Simulation summary

## θ-Al2O3 (C2/m)
GW (G₀W₀@PBE) results
calculated Eg (direct): 7.593 eV
measured: Al2O3 (α (sapphire), R-3c): band gap 8.8 eV

## 2H-SiC (P63mc), -0.75% biaxial strain parallel to (0001)
non-SCC DFTB (tight binding) results
average volume per atom: 10 A^3/atom
measured: unstrained SiC (P63mc): volume 10.34 Å³/atom (diffraction)